DFT results

Compound  Space group  System  Functional  Remark  Result  measured
ordered Ge0.5Si2.5N4  Pm  -  GFN1-xTB (tight binding)  -  mean atomic volume 12 Å³/atom  -
Cd2Cl8KY  Cm  -  PBEsol  -  cell length a 19.63 Å; unit-cell edge length b 4.888 Å; lattice constant c 6.777 Å; D_calc 3.250 g/cm³; average nearest-neighbor distance 2.599 Å; angle between the a and c axes of the conventional cell 90.69 °  -
C6NbTa2Ti2V  Amm2  uniaxially strained by -3% along [001]  PBEsol  -  mean atomic volume 10 Å³/atom  -
CrMgSi  C2  -  PBE  -  average DOS within approximately ±0.2 eV of the Fermi level 0.558 states/eV per atom; spin polarisation of the electronic states near the Fermi level -29.48 %; largest single-site spin moment (m_max) 0.725 μ_B  -
M'-O4TaY  P2/c  -1.5% (100) biaxial strain  PBEsol  -  mean atomic volume 12 Å³/atom  unstrained O4TaY (P2/c): volume 12.25 Å³/atom (diffraction)
AgBaLaTeO6  F-43m  -  PBEsol  -  E_form -1.9 eV atom⁻¹  -
A15 Mo3Pt  -  -  r2SCAN  doubtful  average DOS within approximately ±0.2 eV of the Fermi level 0.900 states/eV per atom  -
marcasite-type OsSb2  -  -  PBEsol  -  lowest optical-branch frequency at the BZ center (negative for an imaginary mode) 92.89 1/cm  -
Bi2LiPPd4  P4/mmm  -  PBEsol  -  average DOS within approximately ±0.2 eV of the Fermi level 0.617 states/eV per atom  -
A15 SiV3  -  (111) biaxial strain, ε∥ = +1%, ε⊥ = 0  PET-MAD-S 1.6 (machine-learned potential)  -  lowest optical-branch frequency at the BZ center (negative for an imaginary mode) 167.3 1/cm  -
Al2LaO6Y  P-3m1  -  PBEsol  -  hole conductivity effective mass (directional harmonic mean) 1.681 m_e  -
SiO2  P6422  -  PBE+D3  -  calculated E_gap 5.6 eV  SiO2 (amorphous, fused silica): band gap 8.9 eV
InO3Sc  R3c  -4.5% (0001) biaxial strain  PBE  -  strain perpendicular to the (0001) plane 4.581 %  -
cubic Rb2S  -  -2% (001) biaxial strain  r2SCAN  -  calculated smallest direct gap 2.803 eV  -
As4Cu6K3Na3  Cm  -  HSE06  -  calculated smallest direct gap 1.524 eV  -
HfZr2S6  P-3m1  +0.75% shear strain between [1-100] and [11-20]  r²SCAN+D3(BJ)  doubtful  me* 0.67 m_e  -